Computed values

| formula | space group | case | theory | result | expt. |
|---|---|---|---|---|---|
| LiCa2SiN3 | C2/c, #15 | - | DFT (r2SCAN) | V/N 12.5 Å3/atom | - |
| rock-salt cesium hydride | - | - | DFT (r2SCAN) | V/N 32.4 Å3/atom | volume 32.40 Å³/atom (diffraction) |
| CaHI | P4/nmm | - | G0W0@r²SCAN (with r²SCAN's spin-orbit coupling added) | calculated G0W0+SOC direct band gap 5.67 eV; calculated direct QP gap minus fundamental QP gap (G_0W_0, SOC included) 0.60 eV | - |
| RhTeBr | C2/m, #12 | - | hybrid DFT (HSE06) | calculated electronic band gap 1.46 eV | - |
| K2CaRhSi | P4/nmm, #129 | - | DFT (r2SCAN) | volumetric mass density 2.12 g cm⁻³; atomisation energy per atom 3.26 eV/atom | - |
| GaSeCl | Pnnm, #58 | - | DFT (r2SCAN) | maximum eigenvalue of the hole effective-mass tensor 3.43 mₑ; energy separation to the next band at the valence band maximum 0.01 eV; smallest splitting between the lowest and next conduction bands near the conduction band minimum 0.37 eV; smallest energy separation to the next band among states near the valence band maximum 0.00 eV; average in-plane electron effective mass (r2SCAN) 0.28 mₑ | - |
| Cs2NaAsO4 | P21/m, #11 | - | DFT (r2SCAN) | volumetric mass density 4.60 g cm⁻³; energy relative to the most stable decomposition products -24 meV atom⁻¹; atomisation energy per atom 3.97 eV/atom | - |
| BaPd2Pb2 | P4/nmm, #129 | wavelength: 532, thickness: 10 | DFT (PBEsol) | smallest principal value of ħω_p 3.05 eV; reflectance R at λ = 532 nm 48 %; localized surface plasmon resonance quality factor −ε_1/ε_2 at 532 nm 0.44; CIE 1976 lightness (L*) 78; a* (+ red, − green) 5; b* 18 | - |
| LiBaSb | Pnma, #62 | - | a calculation of effective masses (r²SCAN on HSE06+D3's structure, without spin-orbit coupling) | m_h* along the lightest direction 0.43 mₑ; maximum eigenvalue of the hole effective-mass tensor 0.77 mₑ; energy separation to the next band at the valence band maximum 0.08 eV; smallest splitting between the lowest and next conduction bands near the conduction band minimum 0.36 eV; smallest energy separation to the next band among states near the valence band maximum 0.03 eV; average effective mass of the heavier carrier (r2SCAN) 0.51 mₑ | - |
| AgPbSeF | P4/nmm, #129 | - | hybrid DFT (HSE06) | calculated electronic band gap 2.01 eV | - |
| high-temperature monoclinic bismuth(III) phosphate | - | - | G0W0@r²SCAN (with r²SCAN's spin-orbit coupling added) | calculated G0W0+SOC direct band gap 5.65 eV; calculated direct QP gap minus fundamental QP gap (G_0W_0, SOC included) 0.16 eV | - |
| TiO(SO4) | Pnma | - | DFT (r2SCAN) | V/N 13.7 Å3/atom | volume 12.95 Å³/atom (298 K, diffraction) |